First-principles data

MnAlF5 (#63) by r2SCAN+U+rVV10 -> formation energy per atom -3.5 eV atom⁻¹
phosphorus oxyfluoride (POF3) (#160) by PBE -> total magnetic moment per atom 0.0 Bohr magnetons per atom
CsNaZnO2 (#15) by the RPA on the volume (on PBEsol's orbitals) -> volume in the random-phase approximation 16.65 Å³ per atom
W4Re3B3 (P63mc), no spin by r2SCAN -> bulk modulus K 356 GPa
Tl2PtCl4 (P4/mmm) by r2SCAN+rVV10 -> theoretical E_gap 1.5 eV
perovskite Ti3AlC by PBE -> formation energy per atom -0.6 eV atom⁻¹
Tl4HfS4 (I-4) by PBE -> formation energy per atom -0.7 eV atom⁻¹
KCuF4 (#12) by r2SCAN -> energetic preference for ferromagnetism over the lowest-lying alternative ordering -306 meV per magnetic atom
LiAuF4 (P-42c) by r2SCAN -> density ρ 4.13 g cm⁻³, decomposition energy ΔEd (compound minus competing phases) 108 meV atom⁻¹, cohesive energy Ec 3.23 eV atom⁻¹
BiSF (R-3m) by r2SCAN+D4 -> density ρ 6.56 g cm⁻³
K4SeBr2 (#166) by r2SCAN+rVV10 -> total magnetic moment per atom 0.0 Bohr magnetons per atom
Ti2Ta2VC5 (#139) by r2SCAN -> density ρ 9.12 g cm⁻³, decomposition energy ΔEd (compound minus competing phases) 51 meV atom⁻¹, cohesive energy Ec 7.59 eV atom⁻¹, N(EF) 0.36 per eV per atom
CsTbCdSe3 (#63) by r2SCAN -> V/N 32 Å³ per atom [observed: volume = 31.23 Å³/atom (153 K, diffraction)]
W4Re2C5 (#166) by r2SCAN -> bulk modulus K 407 GPa
Ca6Pt3Ge (#186) by PBE -> total magnetic moment per atom 0.0 Bohr magnetons per atom
Na2Ag2Ge (#43) by r2SCAN -> formation energy per atom -0.1 eV atom⁻¹
LiNb2O4 (#58) by r2SCAN -> density ρ 5.44 g cm⁻³, decomposition energy ΔEd (compound minus competing phases) 103 meV atom⁻¹, cohesive energy Ec 6.27 eV atom⁻¹, N(EF) 0.47 per eV per atom
BaMgMo2O8 (#15) by HSE06 -> total magnetic moment per atom 0.0 Bohr magnetons per atom
Ca4ZnInS4 (I4/mmm) by r2SCAN+rVV10 -> total magnetic moment per atom 0.0 Bohr magnetons per atom
LaRu2Al2B (#123) by r2SCAN -> formation energy per atom -0.7 eV atom⁻¹
NaV2O2F5 (I4/mmm) by r2SCAN+rVV10 -> total magnetic moment per atom 0.0 Bohr magnetons per atom
Bi2CoMnO6 (#146) by r2SCAN+U fit to orders, Monte Carlo -> TC from Jij fitted to energies of spin configurations 164 K [observed: Bi2CoMnO6 (double perovskite): Curie temperature = 95 K]
Ta2MoB2 (Cmmm), no spin by PBE -> density ρ 12.96 g cm⁻³, cohesive energy Ec 7.60 eV atom⁻¹, N(EF) 0.26 per eV per atom
Zr8Mo4O15(O2)(PO4)8 (#1) by r2SCAN+U -> theoretical minimum direct band gap 3.48 eV
RbTlS (#194) by r2SCAN -> total magnetic moment per atom 0.0 Bohr magnetons per atom
Mn12Zn3InC4 (#229) by PBE -> theoretical E_gap 0.0 eV
NaLi2F3 (#36) by r2SCAN -> formation energy per atom -3.0 eV atom⁻¹
Nd2Ge2O7 (C2/m) by the learned potential PET-OMat -> MLIP energy of the lowest competing structure found relative to the crystal (both relaxed with the same MLIP) 85 meV atom⁻¹
NaTlMg2F6 (#123) by HSE06 -> theoretical E_gap 5.7 eV
K2Mn3S4 (#72), transition: Néel by PBE+U linear response -> linear-response Curie–Weiss temperature ΘCW -1177 K, magnon band width W_mag (linear-response method) 94 meV, linear-response magnon speed 13.6 km/s
barium zincate (BaZnO2) (#227) by r2SCANh -> theoretical minimum direct band gap 1.20 eV, density ρ 5.04 g cm⁻³, decomposition energy ΔEd (compound minus competing phases) 835 meV atom⁻¹
VTc (#221) by r2SCAN -> formation energy per atom -0.5 eV atom⁻¹